Calculated properties

B2Al4P5As [#156], +1.5% equibiaxial strain in (0001) by r²SCANh → calculated E_gap 1.46 eV
Au8Mn3Cu [#12] by PBEsol+DMFT → calculated E_gap 0.00 eV
zinc telluride (ZnTe), -0.5% equibiaxial strain in (001) by DD-RSH-CAM → calculated E_gap 2.62 eV; vs experiment: unstrained ZnTe (F-43m): band gap 2.39 eV (2 K)
FeB-type HfSi [Pnma], +1.5% biaxial strain in the (100) plane, other dimensions held by HSE12s → calculated E_gap 0.00 eV
tungsten diboride (WB2) [#65] by HISS → calculated E_gap 0.00 eV; vs experiment: WB2 (P63/mmc): band gap 0 eV (metallic, no gap)
Rb2PdSe2 [#71] by r2SCAN meta-GGA → calculated E_gap 1.11 eV
Rb2PdAsP [P21/m] by HSE06 hybrid DFT → calculated E_gap 1.70 eV
Cu2ZnSiS4 [Pmn21], at 5 GPa by LDA+U → calculated E_gap 1.89 eV; vs experiment: Cu2ZnSiS4 (orthorhombic, wurtzite-derived, Pmn21) at ambient pressure: band gap 3.04 eV
IrRhPt10 [#139], +1.5% equibiaxial strain in (001) by optB86b-vdW → calculated E_gap 0.00 eV
Y2Ga2Se [#12] by HSE06 hybrid DFT → calculated E_gap 0.00 eV
Y2NO [#166], same cell size and shape as Sc2NO by MS2 → calculated E_gap 0.00 eV
Au2ZrP2 [#164] by OFR2 → calculated E_gap 0.00 eV